Benchmark for Ba2Hg (I4/mmm)

Volume
- calculated, PBEsol: 42.46 Å³/atom
- calculated, vdW-DF3-opt2: 43.16 Å³/atom
- calculated, HSE06: 46.56 Å³/atom
- calculated, r2SCAN+rVV10: 44.25 Å³/atom
- calculated, MACE-MPA-0 (machine-learned potential): 46.1 Å³/atom
- calculated, r²SCAN: 45.72 Å³/atom
- calculated, rev-vdW-DF2: 45 Å³/atom
- calculated, HISS: 46.73 Å³/atom
- calculated, optB86b-vdW: 43.08 Å³/atom
- experiment: 44.66 Å³/atom (diffraction)

Lattice constant c
- calculated, r²SCAN: 15.38 Å
- experiment: 15.19 Å (diffraction)

Lattice constant a
- calculated, r²SCAN: 4.22 Å
- experiment: 4.2 Å (diffraction)